Simulation summary

Within r2SCAN, the (11-20) facet of Al2 Mg1 Pd2 [#164] is found to have a surface energy γ of 1.22 J/m^2. Within r2SCAN, BaU2O7 [I41/amd] is found to have a ρ_calc of 7.84 g/cm3, an energy above the convex hull of competing phases of -21 meV atom⁻¹ and a cohesion energy of 6.66 eV atom⁻¹. As measured, Li1 Rb1 S1 (P4/nmm) has a volume of 23.67 Å³/atom (diffraction). Li1 Rb1 S1 [#198] was studied in r2SCAN, where its volume per atom equals 25.0 Å3/atom. Co1 Cs4 Ni1 P4 [#12] was studied in r²SCAN+rVV10, where its ρ_calc equals 4.41 g/cm3, its energy above the convex hull of competing phases equals 41 meV atom⁻¹ and its cohesion energy equals 3.26 eV atom⁻¹. Within PBEsol, harmonic, O13 Pb3 Ta4 [#160] (element: Pb) is found to have a PBEsol rms displacement of Pb along one axis at 298 K of 0.119 Å. F3 I1 Sn2 [#63] was studied in r2SCAN, where its E_f equals -1.95 eV atom⁻¹. F8 Fe2 Mn3 O2 [#136] was studied in r²SCAN+U, where its calculated energy gap equals 1.69 eV. B2 Mn2 U1 [#139] was studied in PBE, where its net spin moment equals 0.01 μB per atom. In the lab, EuTe (Fm-3m) shows an ordered moment of 6.94 μB (NaCl type, for Eu, extrapolated to 0 K). Within PBE, rock-salt EuTe [Fm-3m] is found to have a maximum magnetic moment on an individual atom of 6.85 μ_B, a net magnetization of 1.17 T, a Fermi-level spin polarization magnitude of 92 % and a ferromagnetic stabilization energy relative to the lowest competing magnetic order of 11 meV per magnetic atom. Cs1 Nb2 O6 Rb1 [#38] was studied in r²SCAN+rVV10, where its volume per atom equals 14.5 Å3/atom. Within PBE, cubic YHO [F-43m] is found to have a net spin moment of 0.00 μB per atom. As measured, LiMnO2 (Pmmn) has an ordered moment of 3.69 μB (for Mn, 11 K, neutron powder diffraction). Within r2SCAN, m-LiMnO2 is found to have a maximum magnetic moment on an individual atom of 3.19 μ_B, a net magnetization of 0.00 T and a ferromagnetic stabilization energy relative to the lowest competing magnetic order of -86 meV per magnetic atom. Within r2SCAN, Li1 Na1 S1 [#129] is found to have an electronic contribution to the dielectric constant from r2SCAN of 3.61. Mg1 Mo1 O6 Se1 [#173] was studied in r²SCAN+U, where its volume per atom equals 14.3 Å3/atom. C2 Mn1 N2 Pd1 [#166] was studied in r2SCAN, where its E_f equals 0.12 eV atom⁻¹. Within PBE, OsOCl4 [I4] is found to have a ρ_calc of 2.82 g/cm3 and a cohesion energy of 3.46 eV atom⁻¹. Within r2SCAN, Hf1 N1 O2 Y1 [#8] is found to have a volume per atom of 12.9 Å3/atom. Within PBEsol, Cu1 Mg1 Sm1 [#189] is found to have a Hubbard-I f-to-conduction-band excitation energy of 5.4 eV. Within r²SCAN+rVV10, Ge2 Hg3 Te8 Tl2 [#5] is found to have a volume per atom of 34.0 Å3/atom. Experiment gives Se1 Sn1 (Pnma) a formation enthalpy of -86.4 kJ/mol. Se1 Sn1 [#129] was studied in PBE, where its E_f equals -0.29 eV atom⁻¹. Within r2SCAN, Ba3 O7 Sn2 [#139] is found to have a calculated energy gap of 2.62 eV. Within PBE, GdYSc2O6 [Pmc21] is found to have a maximum magnetic moment on an individual atom of 6.78 μ_B, a net magnetization of 0.00 T and a ferromagnetic stabilization energy relative to the lowest competing magnetic order of -2 meV per magnetic atom. Within r2SCAN, Gd2 In1 Ru2 [#71] is found to have a shear modulus of 33 GPa and an E of 89 GPa. Sr2SeS [R-3m] was studied in r2SCAN, where its net spin moment equals 0.00 μB per atom. F3 H5 Mg1 O11 S3 [#1] was studied in r²SCAN+rVV10, where its net spin moment equals 0.00 μB per atom. Within HSE06, Cu1 Gd1 K2 Mo2 O10 [#2] is found to have a maximum magnetic moment on an individual atom of 6.88 μ_B, a net magnetization of 0.00 T and a ferromagnetic stabilization energy relative to the lowest competing magnetic order of 0.0 meV per magnetic atom. K2Pt3S4 [Fddd] was studied in PBEsol, where its calculated energy gap equals 1.46 eV. Within HSE06, F8 Lu2 Pb1 [#11] is found to have a volume per atom of 13.5 Å3/atom. Experiment gives Li1 Mn1 O4 P1 (olivine, Pnma) an ordered moment of 4.29 μB (for Mn). Within r²SCAN+U, Li1 Mn1 O4 P1 [#33] is found to have a maximum magnetic moment on an individual atom of 4.12 μ_B, a net magnetization of 0.00 T and a ferromagnetic stabilization energy relative to the lowest competing magnetic order of -3 meV per magnetic atom. Within r2SCAN, Fe2 Li1 Mn3 S6 [#5] is found to have a maximum magnetic moment on an individual atom of 4.08 μ_B, a net magnetization of 0.29 T, a Fermi-level spin polarization magnitude of 100 % and a ferromagnetic stabilization energy relative to the lowest competing magnetic order of -285 meV per magnetic atom. K2 Sn4 Sr1 [#36] was studied in r2SCAN, where its volume per atom equals 37.9 Å3/atom. Experiment gives Cs3 S4 Sb1 (Pnma) a volume of 36.21 Å³/atom (298 K, diffraction). Cs3 S4 Sb1 [#217] was studied in r2SCAN, where its volume per atom equals 37.9 Å3/atom.